First-principles data

Crystal & Symmetry & experiment & Theory & Remark & Formation energy per atom [eV atom⁻¹] \\
\hline
YTaO$_{4}$ & I$\bar{4}$m2 & YTaO4 (M' monoclinic, P2/c): formation enthalpy -2067 kJ/mol (powder, 298 K, oxide melt solution calorimetry with literature oxide enthalpies) & DFT-r2SCAN & - & -3.46 \\
Zn$_{2}$PtAg & P4/mmm & - & r2SCAN-L & - & -0.30 \\
LaYTe2F2 & P2/m & - & DFT-PBEsol & - & -2.56 \\
CdHg$_{3}$STe$_{3}$ & Amm2 & - & PBEsol+D3(BJ) & doubtful: it includes the strain energy of another functional's geometry & -0.12 \\
PtAuIn & Imma & - & PET-OMat-S (machine-learned potential) & - & -0.31 \\
PtBaTl2O4 & I-4m2, No. 119 & - & r2SCAN+D3(BJ)-ATM & - & -1.16 \\
Ge$_{4}$I$_{3}$Br$_{5}$ & Cm & - & DFT (LDA) & - & -0.80 \\
CdPbSSe & R3m & - & DFT (LDA) & doubtful: it includes the strain energy of another functional's geometry & -0.40 \\